DFT results

Crystal & Symmetry & Case & Method & Remark & Workfunction [eV] & experiment \\
\hline
(111) fluorite-type CoSi$_2$ surface & Fm-3m, #225 & 15.5 Å slab & DFT (PBE) & - & 5.08 & CoSi2 (Fm-3m): work function = 4.4 eV \\
(101) Zr$_4$CuHg surface & P4/mmm, #123 & 9.3 Å slab & vdW-DF-cx & - & 2.74 & - \\
(100) ordered MnSi$_{0.5}$Ge$_{0.5}$ surface & P2$_1$, #4 & 4.6 Å slab & DFT (PBEsol) & - & 4.47 & - \\
(11-20) ordered Hf$_{0.5}$Zr$_{0.5}$N surface & P-6m2, #187 & 4.7 Å slab & DFT (PBEsol) & - & 3.75 & - \\
(100) AgCuIn$_4$ surface & I422, #97 & 6.9 Å slab & vdW-DF-cx & - & 3.93 & - \\
(001) MoGeSi surface & Cmcm, #63 & 7.0 Å slab & DFT (PBE) & - & 4.22 & - \\
(010) NbSn$_2$ surface & Fddd, #70 & 5.0 Å slab & r2SCAN+rVV10 & - & 4.05 & - \\
(001) FeTi$_2$S$_2$Se$_2$ surface & C2/m, #12 & 15.7 Å slab & DFT (PBE) & doubtful & 4.78 & - \\
(100) Hf$_3$Ge$_2$ surface & P4/mbm, #127 & 3.5 Å slab & rVV10 & - & 4.12 & - \\
Ag3O4 & P21/c & (010) surface, 4.6 Å film & PBE+D3(BJ) & - & 6.34 & - \\
(001) W$_4$GaS$_8$ surface & F-43m, #216 & 14.7 Å slab & revPBE & - & 4.59 & - \\
Li3Ga2 & R-3m & (0001) surface, 4.6 Å film & r2SCAN+D3(BJ) & - & 2.75 & - \\
Ta$_2$WS$_6$ & Cm, #8 & free-standing 2D crystal, number of layers: 1 & PBE+D3(BJ) & - & 5.90 & - \\
Hf1 O6 Ru1 Sr2 & #87 & (100) facet, d_slab = 8.4 Å & DFT (PBEsol) & - & 4.29 & - \\
(100) HgTe surface & I-4m2, #119 & 5.9 Å slab & DFT (PBEsol) & - & 5.01 & HgTe (F-43m): work function = 5.9 eV \\
(10-10) HfN surface & P6$_3$/mmc, #194 & 10.8 Å slab & DFT (PBEsol) & - & 3.87 & HfN (Fm-3m): work function = 3.7 eV \\
(110) PtNiSi$_2$ surface & P4mm, #99 & 9.2 Å slab & r2SCAN+rVV10 & - & 4.94 & - \\
(010) pyrite PdSe$_2$ surface & - & 12.5 Å slab & DFT (PBE) & - & 4.90 & PdSe2 (puckered pentagonal layered, Pbca): work function = 4.88 eV (film, 20 layers, Kelvin probe force microscopy) \\
RhMnS4 & P21/c & (010) surface, 8.2 Å film & DFT (PBEsol) & - & 4.72 & - \\
TiMoNi4 & C2/m & (110) surface, 5.0 Å film & DFT (PBEsol) & - & 4.50 & - \\
TiTaSi4 & Amm2 & (010) surface, 7.1 Å film & DFT (PBE) & - & 4.64 & - \\
(11-20) PtCuAl$_3$ surface & P3m1, #156 & 6.3 Å slab & DFT (PBE) & - & 4.58 & - \\
(110) rock-salt YSb surface & - & 6.5 Å slab & DFT (PBEsol) & - & 3.96 & - \\
CV$_2$ & - & thin (10-10)-oriented layer, around 10 Å in thickness & DFT (PBEsol) & - & 3.30 & - \\
Li2Ag5 & C2/m & (001) surface, 8.6 Å film & DFT (PBE) & - & 3.04 & - \\
(001) In surface & I4/mmm, #139 & 9.0 Å slab & DFT-LDA & - & 4.22 & In (I4/mmm): work function = 4.12 eV \\
(11-20) AgAl surface & R-3m, #166 & 7.3 Å slab & DFT (PBEsol) & - & 4.45 & - \\
MnFe6 & C2/m & (001) surface, 16.9 Å film & DFT (PBE) & doubtful & 4.18 & - \\
TiMoSi$_2$ & - & thin (100)-oriented layer, film thickness ~8 Å, plane indexed on the ordered lattice, Ta replacing the outermost Ti atoms & rev-vdW-DF2 & - & 4.73 & - \\
(110) AgPbSn surface & Fmmm, #69 & 4.9 Å slab & DFT (PBEsol) & - & 4.15 & - \\
Pt & Fm-3m & (001) surface, 5.9 Å film & r2SCAN meta-GGA & - & 5.74 & Pt (fcc, Fm-3m): work function = 5.65 eV (polycrystal) \\
(100) C54 TiGe$_2$ surface & Fddd, #70 & 3.7 Å slab & DFT-LDA & - & 4.27 & - \\